First-principles data

indium monoantimonide (InSb) (Pmmn), (010) facet, 12.2 Å film
functional: optB86b-vdW
remark: doubtful: it includes the strain energy of another functional's geometry
surface energy: 0.46 J/m²

auricupride (Cu3Au)
functional: PBE
lattice constant a: 3.795 Å
density: 11.77 g/cm³
mean distance to the nearest neighbour: 2.684 Å
shortest distance between two atoms: 2.684 Å
experiment: a = 3.74 Å (diffraction)

L10 NiPd(110), 9.4 Å film
functional: PBE
density of states within about 0.2 eV of the Fermi level: 1.618 states/eV per atom
spin polarisation near the Fermi level: -71.50 %
largest spin moment on one atom: 0.867 μB

ordered Hg0.5Zn0.5Se0.5Te0.5(11-20) (P3m1), 4.3 Å film
functional: r2SCAN
electron affinity: 3.60 eV

ordered BiSbSe0.5S0.5Te2, ultrathin sheet
functional: LDA
electron affinity: 4.79 eV

PdAuSn8, thin (010)-oriented layer, about 12 Å thick (on the ordered crystal's own axes)
functional: r2SCAN
density of states within about 0.2 eV of the Fermi level: 0.389 states/eV per atom

Fe2PdCo3Ni3 (P31m)
functional: PET-OMat-S (machine-learned potential)
bulk modulus: 196 GPa

Fe5Co3 (Im-3m), neutral vacancy on the Co sublattice (V_{Co}), 32-atom cell, Co-rich
functional: PBEsol
defect formation energy: 1.97 eV